Al1 Li1 Se2 (No. 122), [100] axis strained uniaxially by -1.6% by HSE06 → computed smallest direct gap 4.021 eV, hole mass (harmonic mean over directions) 0.579 m_e, energy relative to the unstrained cell 0.691 meV/atom, uniaxial stress, positive in tension -0.574 GPa; vs lab value: unstrained Al1 Li1 Se2 (Pna21): band gap 3.6 eV (powder, optical band gap)
Pb4Sn4SeTe7 (R3m) by MACE-MPA-0 (machine-learned potential) → shear modulus (Hill average) 20.21 GPa, Young's modulus (Hill average) 51.52 GPa, elastic constant C11 63.93 GPa, elastic constant C12 20.39 GPa, elastic constant C13 29.98 GPa, elastic constant C33 54.02 GPa